Simulation summary

* orthorhombic MgSiN2 (100), 10.6 Å thin film: AM05 E_vac − E_VBM 4.56 eV
* K2NaSbS4 (I-42m, tetragonal): PBE+D4 E_f -0.90 eV/atom
* BiSb3Se2Te4 (Cm, monoclinic): HSE06@PBE (remark: doubtful: the gap is so narrow that the bands may be crossed or inverted) calculated bandgap 0.04 eV
* CdMg4O5 (I-4m2), N substituting for O (site 3 of 3), 20% N: PBEsol+D3(BJ) total spin magnetic moment of the cell 1 μB, highest spin moment of any atom 0.775 μB
* ordered Ge0.5SiSn0.5C (100) (I-4m2, tetragonal), 3.5 Å thin film: PBE E_vac − E_CBM 3.71 eV
* chalcopyrite MgSiAs2: HSE06@PBE calculated maximum gap around the Fermi energy 1.792 eV, calculated energy of the lowest unoccupied state relative to the highest occupied state 1.792 eV [observed: band gap = 1.83 eV]
* NaCrSe2 (R-3m): PBEsol highest spin moment of any atom 2.847 μB [observed: ordered moment = 2.36 μB (for Cr, powder neutron diffraction)]
* WCrSi4 (100) (C2/m, monoclinic), 7.7 Å thin film: rev-vdW-DF2 (remark: doubtful) work function φ 4.55 eV
* Hf2Zr2Si3GeO16 (P-4m2): PBEsol atomic volume 11.0 Å3/atom
* ordered In0.5Al0.5P0.5As0.5 (11-20) (P3m1, trigonal), 4.1 Å thin film: PBEsol calculated lowest direct bandgap 1.961 eV
* CoPtNi (P3m1, trigonal): PBEsol (remark: without LO-TO splitting) highest phonon wavenumber at q = 0 (without LO–TO splitting) 282 cm⁻¹
* LiOH, neutral Li vacancy in a sheet, 24-atom cell: PBE (remark: doubtful) highest spin moment of any atom 0.396 μB
* ordered MoS1.25Te0.75 (P3m1, trigonal), Se_S center (site 1 of 5), substitution level 1/20: r2SCAN+D3(BJ) lattice parameter a 3.300 angstrom, unit cell dimension c 26.15 angstrom, mean dopant-site bond length (CN = 3) 2.547 angstrom, ΔV_atom/V_atom 0.458 %
* ordered CdS0.75Se0.25 (010) (Cm, monoclinic), 8.5 Å thin film: PET-MAD-S 1.6+D3(BJ) (machine-learned potential) surface formation energy 0.50 J/m²
* BaAgNiP2 (I-4m2): MACE-MPA-0 (machine-learned potential) (remark: doubtful: it relaxed to a cell whose proportions differ from the given one's by over 8%) bulk modulus K 63 GPa
* CsNiCl3 (P63/mmc), neutral Cs vacancy, 30-atom cell, from the pure elements: PBEsol formation enthalpy 4.20 eV
* ordered GeSe0.5Te0.5 (P3m1, trigonal), neutral V_Ge center (site 4 of 6), 36 atoms per supercell: LAK calculated maximum gap around the Fermi energy 0.655 eV, calculated energy of the lowest unoccupied state relative to the highest occupied state 0.000 eV
* InGaS2 (P-3m1), sheet, 2 layers: r2SCAN+rVV10 cleavage energy E_cl 0.26 J/m²
* ordered ZnS0.5Se0.5 (P6_3mc, hexagonal): HSEsol calculated lowest direct bandgap 2.385 eV
* ZrMoS4 (Pmma), neutral Zr vacancy, 24-atom cell: GFN1-xTB (tight binding) (remark: doubtful: it relaxed to a cell whose proportions differ from the given one's by over 8%) density of states within about 0.4 eV of the Fermi energy 0.474 states/eV per atom
* Ge (P43212), Si substituting for Ge (site 1 of 2), 1 in 24: PBE (remark: doubtful) substitution energy 0.24 eV
* SnS2 (Fd-3m, cubic), neutral Sn_S center, supercell size: 24 atoms, chemical potential limit: S-rich: PBE formation enthalpy 2.24 eV
* ordered Sn0.25Si0.25Ge0.5 (11-20) (R3m, rhombohedral), 6.2 Å thick hydrogen-passivated film: MACE-MPA-0 (machine-learned potential) surface energy γ relative to the bulk crystal and gas-phase H2 0.225 J/m²
* CaLi2 (I4_1/amd, tetragonal), La_Ca center, substitution level 1/8: PET-MAD-S 1.6 (machine-learned potential) substitution energy 0.42 eV